HSEsol predicts that NbRu₃Al₂ [#65] has a density of states within about 0.2 eV of the Fermi level of 0.205 states/eV per atom.
r2SCAN+D3(BJ) gives Bi₂H₂ClI₃ [#156] a hole mass (harmonic mean over directions) of 0.187 m_e.
r²SCAN gives ordered W₀.₅Mo₀.₅O₃ [#160] (at 6 GPa) a lowest optical phonon at the zone centre (negative if imaginary) of -109.7 cm⁻¹.
Measurements on CdSe (F-43m) find a band gap of 1.7 eV (zincblende, 300 K). r2SCANh predicts that sphalerite-type cadmium selenide has a calculated band gap of 1.54 eV.
When unstrained ZnV2O6 (C2/m) is measured, the smallest direct gap is 2.6 eV (powder, diffuse reflectance). BLYP gives ZnV2O6 [C2] (+5.4% shear strain between [010] and [001]) a calculated smallest direct gap of 2.378 eV.
PET-OMAD-S (machine-learned potential) predicts that TiMoRu₆ [#123] has a volume of 13.8 Å³ per atom.
r²SCAN predicts that Lu₂BiAsO₈ [#5] (under biaxial strain of +2.4% in the (001) plane, other dimensions fixed) has a static dielectric constant of 18.6.
MACE-MPA-0 (machine-learned potential) predicts that HfRu₂B₂ [#139] has a bulk modulus of 228 GPa.